Calculated properties

Within r2SCAN meta-GGA, Cu2ZnSnS4 (CZTS) in No. 112 is found to have a low-frequency dielectric constant of 11.9. Within r2SCAN meta-GGA, ilmenite-type magnesium metagermanate is found to have a low-frequency dielectric constant of 10.2. Experiment gives MgGeO3 (Pbca) a static permittivity of 6.8 (polycrystal, microwave dielectric measurement). Within r2SCAN meta-GGA, Sr2B5O9(OH)·H2O in No. 1 is found to have a low-frequency dielectric constant of 7.5. ordered Sr0.2Ca0.8O in No. 12 was studied in r2SCAN meta-GGA, where its low-frequency dielectric constant equals 15.4. Within r2SCAN meta-GGA, Zr2Pt2GaSb in No. 122 is found to have a low-frequency dielectric constant of 20.2. Within r²SCAN+U and HSE06, AgNi2GaF8 in No. 65 is found to have a low-frequency dielectric constant of 7.5. EuTiO3Cl in No. 12 was studied in r²SCAN and HSE06, where its low-frequency dielectric constant equals 23.1. Within r2SCAN meta-GGA, SrZnB2O5 in No. 5 is found to have a low-frequency dielectric constant of 7.8. Within r²SCAN+U and HSE06, MnSnTeO6 in No. 150 is found to have a low-frequency dielectric constant of 10.8. orthorhombic barium metasilicate was studied in r2SCAN meta-GGA, where its low-frequency dielectric constant equals 12.3. Experiment gives BaSiO3 (P212121) a static permittivity of 11.1 (polycrystal, 92.4% dense, Hakki-Coleman resonator). TlSbP2Se6 in No. 4 was studied in r²SCAN and r²SCAN+rVV10, where its low-frequency dielectric constant equals 19.5. Within r2SCAN meta-GGA, La2ScGaO6 in No. 14 is found to have a low-frequency dielectric constant of 27.8. Within r²SCAN+U and HSE06, Mn2FeTaO6 in R3 is found to have a low-frequency dielectric constant of 25.7. Zn2Fe(PO4)2 in No. 2 was studied in r²SCAN+U and HSE06, where its low-frequency dielectric constant equals 7.7. Within r2SCAN meta-GGA, LaTaO4 (lanthanum tantalate) in No. 88 is found to have a low-frequency dielectric constant of 15.7. Experiment gives LaTaO4 (monoclinic P21/c) a static permittivity of 21.2 (ceramic, 300 K, infrared reflectivity fit). ordered In0.75Ga0.25P in No. 215 was studied in r2SCAN meta-GGA, where its low-frequency dielectric constant equals 12.5.